Calculated properties

rhombohedral NiCu$_2$Al (space group R-3m), +0.75% uniaxial strain parallel to [0001] by EAM (force field) → energy relative to the unstrained cell 0.313 meV/atom, uniaxial stress, positive in tension 1.040 GPa
monoclinic CoRuNi$_2$Ge$_4$ (space group Pm) by PET-OMat-S (machine-learned potential) (remark: without LO-TO splitting) → highest zone-center phonon frequency 279 cm-1
trigonal GeBi$_4$Te$_7$ (space group P-3m1), at 4 gigapascals by r2SCAN+rVV10 → calculated smallest direct gap 0.413 eV; vs measured: GeBi4Te7 (layered, alternating Bi2Te3 quintuple and GeBi2Te4 septuple layers, PbBi4Te7 type, P-3m1) at ambient pressure: band gap = 0.17 eV (single crystal, 23 K, ARPES)
orthorhombic NbWHf2O8 (space group Immm, #71) by GGA-PBEsol → density of states within about 0.4 eV of the Fermi level 0.517 states/eV per atom
trigonal Al$_3$BiAsSb (space group P3m1) by PET-OMat-S (machine-learned potential) → elastic constant C44 25.72 GPa, Poisson's ratio (Hill average) 0.256, longitudinal speed of sound in a polycrystal 4.306 km/s, transverse speed of sound in a polycrystal 2.466 km/s, elastic Debye temperature 265.7 K
monoclinic VWSi$_4$ (space group C2/m), +1% uniaxial strain parallel to [010] by r²SCAN → density of states within about 0.2 eV of the Fermi level 0.307 states/eV per atom, energy relative to the unstrained cell 1.038 meV/atom, uniaxial stress, positive in tension 2.588 GPa
rhombohedral PbRuN$_2$ (space group R3m) by rev-vdW-DF2 → density of states within about 0.2 eV of the Fermi level 0.636 states/eV per atom, mean Fermi velocity 2.362 10⁵ m/s
trigonal TiSn$_3$S$_4$Se$_4$ (space group P3m1) by PBE+D3(BJ) → lattice constant a 3.683 Å, lattice constant c 23.66 Å, density 5.066 g/cm³, mean distance to the nearest neighbour 2.602 Å, shortest distance from Se to its first shell of neighbours 2.618 Å, longest distance from Se to its first shell of neighbours 2.690 Å
tetragonal Ba$_2$TiSnO$_6$ (space group P4/mmm) by GGA-PBEsol → lattice constant a 4.067 Å, lattice constant c 8.097 Å, density 6.659 g/cm³, mean distance to the nearest neighbour 2.166 Å, shortest distance from Sn to its first shell of neighbours 2.034 Å, longest distance from Sn to its first shell of neighbours 2.102 Å
orthorhombic Hf$_2$TiSiO$_8$ (space group Cmm2), (100)-plane biaxial strain: +2% by GGA-PBE → mean in-plane stress, positive in tension 10.10 GPa
orthorhombic LiInSe$_2$ (space group Pna2$_1$) by SevenNet-l3i5+D3(BJ) (machine-learned potential) → volume 26 Å³/atom
cubic SrSnO$_3$ by GGA-PBEsol (remark: doubtful) → calculated band gap 1.3 eV; vs measured: SrSnO3 (orthorhombic perovskite, Pnma): band gap = 4.27 eV (indirect)
monoclinic ordered Cs$_{0.5}$Rb$_{0.5}$GeCl$_3$ (space group Pm) by r²SCAN (remark: doubtful: it includes the strain energy of another functional's geometry) → formation energy -1.5 eV/atom
trigonal ordered YGa$_{0.5}$Al$_{1.5}$N$_3$ (space group P3m1) by PET-OMAD-S+D3(BJ) (machine-learned potential) (remark: without LO-TO splitting) → highest zone-center phonon frequency 716 cm-1
GaAl2BP4 (space group Pm) by HSE03 → calculated smallest direct gap 1.383 eV
rhombohedral Co$_3$Ir$_2$Si$_{10}$ (space group R-3m), (010)-plane biaxial strain: -1.6% by PET-OMat-S (machine-learned potential) → volume 14 Å³/atom
monoclinic MoMnN (space group P2/c) by GGA-PBE → formation energy -0.2 eV/atom
CuZn6O7 (space group Imm2) by LDA (remark: doubtful) → formation energy -1.7 eV/atom
InGaAlP3 (space group P3m1), on the lattice of InGaAlAs3 by BLYP → calculated band gap 0.0 eV
hexagonal TiAl (space group P-6m2), (0001)-plane biaxial strain: +1% by GGA-PBEsol → density of states within about 0.2 eV of the Fermi level 1.302 states/eV per atom, mean Fermi velocity 2.927 10⁵ m/s, mean in-plane stress, positive in tension 1.926 GPa
orthorhombic ZrSnTe$_4$ (space group Cmmm) by GGA-PBEsol → formation energy -0.3 eV/atom
Ca2FeTaO6 (space group P4/mmm) by SevenNet-0 (machine-learned potential) (remark: without LO-TO splitting) → highest zone-center phonon frequency 748 cm-1
orthorhombic AgBiSeCl2 (space group Cmcm, #63) by rev-vdW-DF2 → volume 25 Å³/atom
monoclinic PtAgCu$_4$ (space group Pm), +1% (001) biaxial strain, out-of-plane dimension fixed by EAM (force field) → energy relative to the unstrained cell 1.990 meV/atom, mean in-plane stress, positive in tension 2.397 GPa
Au2AgSn (space group P-6m2) by r²SCAN → density of states within about 0.2 eV of the Fermi level 0.489 states/eV per atom, mean Fermi velocity 7.986 10⁵ m/s
tetragonal ordered Sr$_{0.5}$Ca$_{0.5}$ZrO$_3$ (space group P4/mmm) by rigid-ion Morse (force field) (remark: without LO-TO splitting) → highest zone-center phonon frequency 920 cm-1
Ga4Te3Se (space group P3m1), +3% uniaxial strain along [0001], other dimensions held by r2SCAN+D3(BJ) → mean distance to the nearest neighbour 2.527 Å, shortest distance from Se to its first shell of neighbours 2.538 Å, longest distance from Se to its first shell of neighbours 2.538 Å
monoclinic FePtPdNi (space group P2/m), +4.5% uniaxial strain parallel to [100] by GGA-PBE → density of states within about 0.2 eV of the Fermi level 1.112 states/eV per atom, mean Fermi velocity 2.919 10⁵ m/s, spin polarisation near the Fermi level -65.53 %, largest spin moment on one atom 3.170 μB, energy relative to the unstrained cell 17.60 meV/atom, uniaxial stress, positive in tension 8.559 GPa
wurtzite SnC (space group P63mc) by GW (G₀W₀@PBEsol) → calculated smallest direct gap 1.568 eV
orthorhombic LaTaN$_2$O (space group Fmmm), -2% uniaxial strain parallel to [010] by GGA-PBEsol (remark: doubtful) → hole mass (harmonic mean over directions) 0.297 m_e
tetragonal In$_5$GaBi$_6$ (space group P-4m2) by PET-OMAD-S (machine-learned potential) (remark: without LO-TO splitting) → highest zone-center phonon frequency 118 cm-1
delta-Al$_3$Ni$_2$ by r²SCAN → density of states within about 0.2 eV of the Fermi level 0.243 states/eV per atom